Computed values

Sn2SSe (Pmmn) | GGA-PBEsol (remark: without LO-TO splitting) | highest zone-center phonon frequency: 183 cm⁻¹
β-cristobalite SiO2 (I-42d) | SevenNet-l3i5 (machine-learned potential) | formation energy: -2.80 eV per atom [expt.: SiO2 (phase not stated): formation enthalpy = -910.9 kJ/mol (298.15 K, solid)]
SnSiO4 (C2/m) | GGA-PBE (remark: doubtful: it includes the strain energy of another functional's geometry) | formation energy: -2.01 eV per atom
WTaSb2 (P-6m2) | rSCAN | formation energy: 0.39 eV per atom
B2 argentous fluoride, +2% (001) biaxial strain | PET-OMat-S (machine-learned potential) | volume: 14.1 Å³ per atom [expt.: unstrained AgF (Fm-3m): volume = 14.89 Å³/atom (diffraction)]
Fe4Co3Pd (Cmmm) | PET-OMat-S (machine-learned potential) | lowest optical phonon at the zone centre (negative if imaginary): 77.01 cm⁻¹
GeSi2O6 (C2), uniaxial strain ∥ [001]: +2.4% | GLLB-SC | calculated smallest direct gap: 8.178 eV
Ni2Al5 (R-3m), +0.8% (0001) biaxial strain | LAK | density of states within about 0.2 eV of the Fermi level: 0.328 states/eV per atom
IrCu2 (I4/mmm) | PET-OMat-S (machine-learned potential) | volume: 12.9 Å³ per atom
TiNbO4 (R-3m) | MACE-MPA-0 (machine-learned potential) | bulk modulus: 235 GPa
CaMn2O3 (Cmmm) | CHGNet 0.3.0 (machine-learned potential) | volume: 13.7 Å³ per atom
TaWCN (R3m) | SevenNet-0 (machine-learned potential) | elastic constant C11: 261.7 GPa | elastic constant C12: 251.9 GPa | elastic constant C13: 139.9 GPa | elastic constant C33: 120.0 GPa | elastic constant C44: -0.89 GPa
TiW2NbC4 (Pmm2) | GGA-PBE | formation energy: -0.16 eV per atom
Pb4SeTe3 (P4/mmm) | PET-OMat-S (machine-learned potential) | volume: 34.2 Å³ per atom
HfSiC2 (P3m1) | MACE-MPA-0 (machine-learned potential) (remark: without LO-TO splitting) | highest zone-center phonon frequency: 748 cm⁻¹
InGa2Sb2As (P3m1), -0.5% biaxial strain in the (11-20) plane | MACE-MPA-0 (machine-learned potential) | volume: 29.8 Å³ per atom
LuNbS4 (I-4m2) | GGA-PBE | density of states within about 0.2 eV of the Fermi level: 0.135 states/eV per atom
rutile titanium(IV) oxide, uniaxial strain ∥ [100]: +2% | GGA-PBEsol | lattice constant c: 2.935 Å | density: 4.252 g/cm³ | mean distance to the nearest neighbour: 1.944 Å | shortest distance from Ti to its first shell of neighbours: 1.944 Å | longest distance from Ti to its first shell of neighbours: 1.987 Å | mean transverse strain: -0.772 % [expt.: unstrained TiO2 (rutile, P42/mnm): a = 4.585, c = 2.953 Å, density = 4.2 g/cm³ (293 K)]
SnSi4Ge5 (I-4m2), +3% biaxial strain in the (001) plane, other dimensions held | GGA-PBE | mean distance to the nearest neighbour: 2.508 Å | shortest distance from Sn to its first shell of neighbours: 2.659 Å | longest distance from Sn to its first shell of neighbours: 2.659 Å
CsRbMgSe2 (P-4m2) | PET-OMat-S+D3(BJ) (machine-learned potential) (remark: without LO-TO splitting) | highest zone-center phonon frequency: 253 cm⁻¹
RuTi2 (Fm-3m), cell parameters taken from CoTi2 | GGA-PBE | density of states within about 0.2 eV of the Fermi level: 1.445 states/eV per atom
Ti3Mo4 (C2/m) | SCAN | density of states within about 0.2 eV of the Fermi level: 1.070 states/eV per atom
beta-disodium disulfide (P6_3/mmc), +2% (0001) biaxial strain | HSE06@PBE | calculated smallest direct gap: 2.389 eV
NaScZr2O6 (I-42m) | BLYP | hole mass (harmonic mean over directions): 1.298 m_e
Na2NbPO6 (R32) | PBE0 | calculated smallest direct gap: 4.710 eV
WMoS2Se2 (P-6m2), +3.6% biaxial strain parallel to (0001), zero out-of-plane strain | rev-vdW-DF2 (remark: without LO-TO splitting) | highest zone-center phonon frequency: 428 cm⁻¹
YAlO3 (Imma) | GGA-PBE | calculated smallest direct gap: 4.426 eV
WNbC2 (Pmm2) | GGA-PBEsol | density: 11.56 g/cm³ | mean distance to the nearest neighbour: 2.200 Å | lattice constant a: 2.844 Å | lattice constant b: 2.955 Å | lattice constant c: 5.140 Å | mean distance from the Nb site to its 6 nearest neighbours: 2.250 Å
Al8Te3Se3S2 (P3m1) | PBE+D3(BJ) | hole mass (harmonic mean over directions): 0.322 m_e
triiron aluminide (Fe3Al) (Fm-3m), P = 2.5 GPa | WC | mean Fermi velocity: 2.293 10⁵ m/s | largest spin moment on one atom: 2.285 μB [expt.: Fe3Al (ordered bcc, Fm-3m) at ambient pressure: ordered moment = 2.14 μB (for Fe, Fe site with eight Fe neighbours)]
PdAu2InSn (P3m1) | PET-OMat-S (machine-learned potential) | elastic constant C11: 85.99 GPa | elastic constant C12: 103.9 GPa | elastic constant C13: 50.87 GPa | elastic constant C33: 113.3 GPa | elastic constant C44: 14.09 GPa
PbSn2O3 (P4/nmm), uniaxial strain ∥ [001]: +1.5% | PBE0@PBE | calculated smallest direct gap: 2.679 eV